Calculated properties

cubic SbTiO3 (space group Pm-3m, cubic), pressurized to 4 GPa by LDA -> volume 11.4 Å³ per atom
orthorhombic AgLiS (space group Cmcm, orthorhombic) by LDA -> volume 17.1 Å³ per atom
GeSiO4 (space group P-421m) by SevenNet-0+D3(BJ) (machine-learned potential) -> volume 8.7 Å³ per atom
orthorhombic Pb2HfSnO6 (space group Pmm2, orthorhombic) by PBE -> volume 14.4 Å³ per atom
orthorhombic tantala (space group Pmmn, orthorhombic) by PBE -> volume 13.9 Å³ per atom [observed: Ta2O5 (Pmmm): volume = 12.73 Å³/atom (diffraction)]
trigonal TiSnS4 (space group P-3m1, trigonal), pressurized to 1 GPa by PET-MAD-S 1.6+D3(BJ) (machine-learned potential) -> volume 20.5 Å³ per atom
trigonal barium zincate (space group P3121, trigonal), (0001) in-plane biaxial strain of +0.75% by rigid-ion Morse (force field) -> volume 17.2 Å³ per atom [observed: unstrained BaZnO2 (P3121): volume = 16.84 Å³/atom (diffraction)]
trigonal Si2SnGe (space group P31m, trigonal), (0001) in-plane biaxial strain of -1% by PBEsol -> volume 23.5 Å³ per atom
alpha-quartz SiO2 (space group P3121) by PET-OMat-S (machine-learned potential) -> volume 13.3 Å³ per atom [observed: volume = 12.57 Å³/atom (diffraction)]
orthorhombic tin(IV) selenide (space group Ibam, orthorhombic), +1% uniaxial strain parallel to [100] by r2SCAN+D3(BJ) -> volume 32.9 Å³ per atom [observed: unstrained SnSe2 (P-3m1): volume = 25.73 Å³/atom (diffraction)]
wurtzite cadmium sulphide (space group P63mc, hexagonal), (10-10) in-plane biaxial strain of +2% by LDA -> volume 24.1 Å³ per atom [observed: unstrained CdS (P63mc): volume = 25.12 Å³/atom (diffraction)]
tetragonal Eu2Pt2Sn (space group P4/mbm, tetragonal) by PBE+U -> volume 24.9 Å³ per atom
tetragonal Sr2TiRuO6 (space group I4/m, tetragonal), (100) in-plane biaxial strain of +0.5% by PBE -> volume 12.3 Å³ per atom
monoclinic TaVO5 (space group P21/m, monoclinic), pressurized to 3 GPa by r²SCAN -> volume 12.7 Å³ per atom [observed: TaVO5 (Pnma) at ambient pressure: volume = 16.19 Å³/atom (diffraction)]
3R-molybdenum diselenide, (0001) in-plane biaxial strain of -1% by LDA -> volume 19.0 Å³ per atom
tetragonal Sn5S2SeTe2 (space group I4mm, tetragonal), pressurized to 3 GPa by PBE -> volume 27.7 Å³ per atom
wurtzite ZnS (space group P63mc) by Stillinger-Weber (force field) -> volume 19.7 Å³ per atom [observed: volume = 19.81 Å³/atom (diffraction)]
monoclinic Ge3Si3N8 (space group Pm, monoclinic) by PET-OMat-S (machine-learned potential) -> volume 11.6 Å³ per atom
C15 HfNi2 by r²SCAN -> volume 13.4 Å³ per atom [observed: volume = 13.72 Å³/atom (diffraction)]
monoclinic CoCu (space group C2/m, monoclinic) by PBE -> volume 11.5 Å³ per atom
trigonal PtOSe (space group P3m1, trigonal) by rev-vdW-DF2 -> volume 15.1 Å³ per atom
tetragonal Sr2Hf2O5Te (space group I422, tetragonal), pressurized to 2 GPa by PBEsol -> volume 16.1 Å³ per atom
Ta2N (space group I41/amd) by PBEsol -> volume 13.0 Å³ per atom
cubic Mo3Al (space group Fm-3m, cubic) by PBE -> volume 15.5 Å³ per atom
rhombohedral bismuth (space group R-3m, rhombohedral), pressurized to 1.5 GPa by PBE -> volume 35.2 Å³ per atom [observed: Bi (R-3m) at ambient pressure: volume = 35.38 Å³/atom (diffraction)]
trigonal YMn2Sb2 (space group P-3m1, trigonal), pressurized to 6 GPa by PET-OMat-S (machine-learned potential) -> volume 22.1 Å³ per atom
hexagonal InSn (space group P63/mmc, hexagonal), (11-20) in-plane biaxial strain of -0.5% by PBE+D3(BJ) -> volume 29.1 Å³ per atom
zinc-blende aluminum nitride, -1% uniaxial strain parallel to [001] by MEAM (force field) -> volume 10.4 Å³ per atom [observed: unstrained AlN (P63mc): volume = 10.43 Å³/atom (diffraction)]
tetragonal NiCuAl2 (space group P4/mmm, tetragonal), +3% uniaxial strain parallel to [001] by PBEsol -> volume 12.3 Å³ per atom
rock-salt TiN (space group Fm-3m), -1.5% biaxial strain in the (001) plane by PET-OMAD-S (machine-learned potential) -> volume 9.1 Å³ per atom [observed: unstrained TiN (Fm-3m): volume = 9.51 Å³/atom (diffraction)]
rhombohedral In8P7As (space group R3, rhombohedral) by PBEsol -> volume 23.3 Å³ per atom
Cd3ZnSSe3 (space group Cm), +3% biaxial strain in the (001) plane by PBEsol -> volume 26.4 Å³ per atom